AlSc₂YN₄ [Cmmm], +3.6% (010) biaxial strain
functional: r2SCAN meta-GGA
average volume per atom: 11.9 Å³ per atom

TiNbMoCu [F-43m], +1% biaxial strain in the (001) plane
functional: PET-MAD-S 1.6 (machine-learned potential)
average volume per atom: 15.4 Å³ per atom

AlCdAsSe [R3m], -1% (0001) biaxial strain
functional: DFT (PBEsol)
average volume per atom: 24.8 Å³ per atom

MgTe [R3̄m]
functional: r2SCAN+D3(BJ)
average volume per atom: 32.8 Å³ per atom
observed: MgTe (P63mc): volume = 33.00 Å³/atom (diffraction)

RaLi₄Sb₂ [R3̄m], +1% (0001) biaxial strain
functional: revTPSS
average volume per atom: 26.0 Å³ per atom

AuRbC₂ [P4/mmm]
functional: DFT (PBEsol)
average volume per atom: 25.7 Å³ per atom

CuSbSn [P4/nmm]
functional: DFT (PBEsol)
average volume per atom: 22.4 Å³ per atom

ZnMg₃Si₂O₈ [Cm], +1% uniaxial deformation along [001]
functional: HSE06 hybrid DFT
average volume per atom: 8.8 Å³ per atom

RhKF₆ [R3̄]
functional: HSE06 hybrid DFT
average volume per atom: 15.8 Å³ per atom

Ta2O5 [Pmmn], -2% uniaxial strain along [001]
functional: r2SCAN meta-GGA
average volume per atom: 13.6 Å³ per atom
observed: unstrained Ta2O5 (Pmmm): volume = 12.73 Å³/atom (diffraction)

ZnMg₃Ge₄As₈ [P1]
functional: r2SCAN meta-GGA
average volume per atom: 24.2 Å³ per atom

Ag₂Cu₃Ni [P3̄m1], +1% uniaxial deformation along [0001]
functional: PET-OMAD-S (machine-learned potential)
average volume per atom: 13.1 Å³ per atom

chalcopyrite AlCuS₂, -1.5% (110) biaxial strain
functional: HISS
average volume per atom: 18.2 Å³ per atom
observed: unstrained AlCuS2 (I-42d): volume = 18.38 Å³/atom (diffraction)

AuK [Cmcm]
functional: vdW-DF-cx
average volume per atom: 32.0 Å³ per atom

MnSnN2 [I-42d]
functional: DFT (PBEsol)
remark: not the ground state
average volume per atom: 13.9 Å³ per atom

K2ZrTeO6 [Fm-3m]
functional: r2SCAN meta-GGA
average volume per atom: 13.0 Å³ per atom

CdBeSi₂As₄ [I4̄], -0.75% uniaxial deformation along [001]
functional: r2SCAN meta-GGA
average volume per atom: 21.3 Å³ per atom

ordered WSi₀.₅Ge₀.₅ [P2/m]
functional: r2SCAN meta-GGA
average volume per atom: 15.0 Å³ per atom

Ca₂H₃Br [P3̄m1]
functional: BLYP
average volume per atom: 16.0 Å³ per atom

Hf3Si4C7 [R3m]
functional: HSE06 hybrid DFT
average volume per atom: 12.7 Å³ per atom

Ni₂LuGe₂ [Fmmm]
functional: r2SCAN meta-GGA
average volume per atom: 15.4 Å³ per atom

chalcopyrite CuBSe2 [I-42d], +0.5% biaxial strain in the (001) plane
functional: PET-MAD-S 1.6 (machine-learned potential)
average volume per atom: 17.0 Å³ per atom

MoP₂ [P6̄m2]
functional: PET-OMAD-S (machine-learned potential)
average volume per atom: 15.9 Å³ per atom

chalcopyrite MgGeAs₂, at a pressure of 2 GPa
functional: r2SCAN meta-GGA
average volume per atom: 23.9 Å³ per atom

clausthalite (PbSe)
functional: GFN1-xTB (tight binding)
average volume per atom: 26.0 Å³ per atom
observed: volume = 28.71 Å³/atom (diffraction)

Na2GeBrCl3 [Amm2]
functional: r2SCAN meta-GGA
average volume per atom: 26.0 Å³ per atom

GaBP₂ [P3m1], -1.5% (0001) biaxial strain
functional: revTPSS
average volume per atom: 15.3 Å³ per atom

Ga3AlP4 [Pmm2]
functional: DFT (PBEsol)
average volume per atom: 20.2 Å³ per atom

NbVFe [Imma]
functional: HSE06 hybrid DFT
average volume per atom: 13.5 Å³ per atom

WTiCN [Amm2]
functional: DFT (PBEsol)
average volume per atom: 10.0 Å³ per atom

TlNaSe₂ [R3̄m]
functional: PBEsol+D3
average volume per atom: 24.0 Å³ per atom

Al₂AuZr₂ [P4/mbm]
functional: DFT (PBEsol)
average volume per atom: 18.4 Å³ per atom